PtHg2 (P4/mmm) by DFT (PBEsol) (remark: doubtful) => D(E) averaged from about 0.4 eV below to about 0.4 eV above EF 0.288 states/eV per atom
hcp gold (P6_3/mmc, No. 194) by DFT (PBE) => lattice constant a 2.910 Å, c lattice constant 4.903 Å; vs expt.: a = 2.9, c = 4.88 Å (diffraction)
YScN2 (P4/mmm, No. 123), (110)-oriented surface, 9.5 Å thick by r2SCAN+rVV10 => electron affinity χ 2.86 eV
willemite-II Si3N4 (I-43d) by DFT (PBEsol) => calculated maximum gap around the Fermi energy 3.964 eV, calculated HOMO-LUMO gap 3.964 eV; vs expt.: Si3N4 (amorphous): band gap = 5.0 eV (298 K)
InGa2SbAs2 (P3m1, No. 156), (11-20)-oriented surface, 8.6 Å thick by PBE+D3 (remark: doubtful: it includes the strain energy of another functional's geometry) => E_surf 0.60 J/m²
ordered Ta0.5Nb0.5P (Cm, No. 8), (010)-oriented surface, 8.3 Å thick by PET-OMat-S (machine-learned potential) => E_surf 2.63 J/m²
ordered Hf0.75Zr0.25Se1.25S0.75, two-dimensional structure by DFT (PBE) => formation energy -1.44 eV atom⁻¹
2H-SnS2 (P-3m1), sheet, 5 layers by PBEsol+D3(BJ) => electron affinity χ 5.28 eV; vs expt.: SnS2 (P-3m1): electron affinity = 4.24 eV
B2NP (R3m, No. 160), (11-20)-oriented surface, 4.3 Å thick by DFT (PBEsol) => E_surf 1.12 J/m²
Zr4PtPd3Si4 (Pm), Sc substituting for Zr (site 2 of 4), 1 in 8 by PET-OMat-S (machine-learned potential) => ΔE_sub 0.05 eV
face-centered cubic aluminum, (001)-oriented surface, 8.0 Å thick by WC => calculated E_gap 0.00 eV; vs expt.: bulk Al (Fm-3m): band gap = 0 eV (a metal, no gap)
tetragonal lithium metaborate, (110)-oriented surface, 4.5 Å thick by DFT (PBE) => ionization potential 6.15 eV
cadmium metastannate (CdSnO3) (C2/m, No. 12) by MACE-MPA-0+D3(BJ) (machine-learned potential) => average volume per atom 13.7 Å3/atom
In2GaAlP4 (Pmm2), neutral Al vacancy, 32-atom cell, from the pure elements by MACE-MPA-0 (machine-learned potential) => formation energy E_f 3.34 eV
KTlTiF6 (P3m1, No. 156) by HSEsol (remark: doubtful: it includes the strain energy of another functional's geometry) => K2TiF6–Tl2TiF6 mixing energy (P-3m1 endmembers as reference) 5.095 meV/atom
Ga3AlAs3Sb (P3m1), (11-20) surface, 4.1 Å film by PBE+D4 => ionization potential 5.31 eV
CoAuAgGa (P4mm, No. 99), (110)-oriented surface, 6.1 Å thick by PET-OMat-S (machine-learned potential) => E_surf 0.93 J/m²
NiCuAl2 (P4/mmm), (110) surface, 4.1 Å film by DFT-LDA => E_surf 1.62 J/m²
ordered Hf0.5Ti0.5O2 (I-4m2, No. 119) by DFT (PBEsol) (remark: doubtful: the cell and its end members may not have kept one structure) => TiO2–HfO2 mixing energy (I41/amd endmembers as reference) 25.35 meV/atom
SnSi2CGe2 (P1, No. 1), N dopant on a C site (3-fold site), site fraction 1/6 by PET-OMat-S (machine-learned potential) => ΔE_sub -1.23 eV
Y2Pd2Pb (P4/mbm, No. 127), (100)-oriented surface, 11.6 Å thick by DFT (PBEsol) => E_surf 1.30 J/m²
NbVN2 (Pmm2, No. 25), neutral Nb-on-vanadium antisite defect, 32-atom supercell by DFT (PBEsol) => average outward displacement of the defect's nearest neighbors 0.045 Å, displacement d_max of the most displaced host atom 0.045 Å
In2Al3As5 (C2), neutral As vacancy (site 3 of 3), 40-atom cell by r2SCAN meta-GGA (remark: doubtful) => net spin magnetic moment per cell 1 μ_B, largest local spin magnetic moment μ_spin 0.088 μ_B
ZrSeTe (R3m, No. 160) by DFT (PBE) (remark: doubtful) => D(E) averaged from about 0.2 eV below to about 0.2 eV above EF 0.275 states/eV per atom